{"compound": "Nb6W5Ni intermetallic", "space_group": "Immm, orthorhombic", "method": "DFT-HSE06", "V/N [A^3/atom]": 16.3}
{"compound": "yttrium cobalt manganese oxide (Y2CoMnO6)", "space_group": "R-3, rhombohedral", "method": "DFT-PBEsol", "V/N [A^3/atom]": 10.3}
{"compound": "GeS (germanium(II) sulfide)", "space_group": "P4/nmm, tetragonal", "observed": "GeS (Pnma): volume 20.54 Å³/atom (diffraction)", "method": "DFT (LDA)", "remark": "doubtful", "V/N [A^3/atom]": 18.5}
{"compound": "Nb8Ta", "space_group": "I4/mmm", "method": "DFT-r2SCAN", "V/N [A^3/atom]": 18.0}
{"compound": "MnTe2 (manganese ditelluride)", "space_group": "Pnnm, orthorhombic", "observed": "MnTe2 (Pa-3): volume 27.89 Å³/atom (diffraction)", "method": "PET-OMat-S (machine-learned potential)", "V/N [A^3/atom]": 21.6}
{"compound": "PbB2ZrO6", "space_group": "R-3", "method": "DFT (LDA)", "V/N [A^3/atom]": 11.9}
{"compound": "Tl2CuCl2Br2", "space_group": "I4/mmm, tetragonal", "system": "+2% biaxial strain parallel to (110)", "method": "DFT-PBEsol", "V/N [A^3/atom]": 26.8}
{"compound": "Mg2YIn3 intermetallic", "space_group": "Cmmm, orthorhombic", "method": "DFT-r2SCAN", "V/N [A^3/atom]": 23.5}